[SevenNet-l3i5 (machine-learned potential)] monoclinic Mg2CdZnO4 (C2/m, #12): ΔHf = -1.89 eV/atom
[GGA-PBEsol] monoclinic In2Au2O3Se3 (C2, #5), on the lattice of In2Au2O3S3: average nearest-neighbor distance = 2.185 Å, average nearest-neighbor distance at the 2-coordinate Se site = 2.398 Å
[PET-MAD-S 1.6 (machine-learned potential)] WZ InAs: min. optical phonon freq. at Γ (imag. as negative) = 48.47 1/cm
[rigid-ion Morse (force field)] cubic Cu2O (Pn-3m, #224), +4.5% uniaxial strain along [110], other dimensions held: strain energy = 10.23 meV atom⁻¹, axial stress under uniaxial loading (tensile positive) = 5.494 GPa
[GGA-PBE] monoclinic ordered Sc0.75Ga0.25N (Pm, #6) (remark: without LO-TO splitting): highest optical phonon frequency at Γ = 642 1/cm
[r²SCAN] tetragonal ordered Hf0.5Zr0.5O2 (I41/a, #88): cell volume per atom = 11.1 Å³ per atom
[revPBE] tetragonal PtPd (I41/amd, #141): DOS within ~0.2 eV of EF = 2.041 states/eV per atom, Fermi velocity averaged over the Fermi surface = 2.537 10⁵ m/s
[GGA-PBE] In3Ga2AlN6 (P3m1): calculated Eg^dir = 0.262 eV
[PET-OMat-S (machine-learned potential)] orthorhombic ordered AlP0.25Sb0.75 (Pmm2, #25), +2% biaxial strain in the (001) plane, other dimensions held: strain energy = 8.082 meV atom⁻¹, direction-averaged in-plane stress σip (positive for tension) = 2.261 GPa
[LDA] hexagonal Cu2AsCl (P-6m2, #187), at 6 GPa: cell volume per atom = 16.8 Å³ per atom
[GGA-PBEsol] TaSbO5 (Cmcm): calculated band gap = 0.94 eV
[SevenNet-l3i5 (machine-learned potential)] tetragonal CrFeB2 (I41md, #109), +2% uniaxial strain along [110]: cell volume per atom = 8.4 Å³ per atom
[PET-OMat-S (machine-learned potential)] GaIn2AsSb2 (P3m1): ΔHf = -0.14 eV/atom
[SCAN] trigonal ordered MoS1.25Se0.75 (P3m1, #156), -2.4% biaxial strain in the (0001) plane: electron effective mass = 0.62 m_e
[r²SCAN] NbWAl10 (P312), +1% biaxial strain in the (0001) plane: cell volume per atom = 15.7 Å³ per atom
[GGA-PBE] orthorhombic Ta2O5 (Pmmn, #59): calculated Eg^dir = 2.937 eV; vs expt.: Ta2O5 (Amm2): band gap 4.0 eV (powder, diffuse reflectance)